Simulation summary

compound; space group; case; experimental value; theory; remark; result
Mg4NiCu; P4/mcc, no. 124; -; -; DFT-HSE06; doubtful: it includes the strain energy of another functional's geometry; E_f -0.14 eV atom⁻¹
Pt6Zn8Al; R-3, no. 148; (10-11) slab, t_film = 11.7 Å; -; optPBE-vdW; -; computed energy band gap 0.00 eV
FeGa; R-3m, no. 166; Cd(Ga) defect (site 1 of 3), sublattice concentration 1/13; -; r2SCAN+rVV10; -; substitution energy E_sub 2.18 eV
Y5GaAl4; P4/mmm, no. 123; (110) slab, t_film = 5.0 Å; -; DFT-PBEsol; -; N(E) within ~0.2 eV of EF 0.765 states/eV per atom
CaCrF5; C2/c; Y substituting for Ca, 1 in 4; -; DFT-r2SCAN; -; "total spin moment per cell 13 μB; largest single-site spin moment (m_max) 2.811 μB"
Ge10Sn3SiC2; Cm; -; -; DFT-r2SCAN; -; "N(E) within ~0.4 eV of EF 0.130 states/eV per atom; mixing energy relative to Ge5Si2C and Ge5Sn2C in the Cmm2 structure 17.12 meV per atom"
lead(II) chromate; I41/a, no. 88; -; PbCrO4 (monazite, monoclinic P21/n, P21/c): band gap = 2.3 eV (optical absorption); DD-RSH-CAM; -; computed energy band gap 3.60 eV
Ti3Ta3Ge4; C2; neutral Ge-on-Ta antisite (6-fold site), 30-atom cell; -; DFT-HSE06; -; N(E) within ~0.4 eV of EF 0.351 states/eV per atom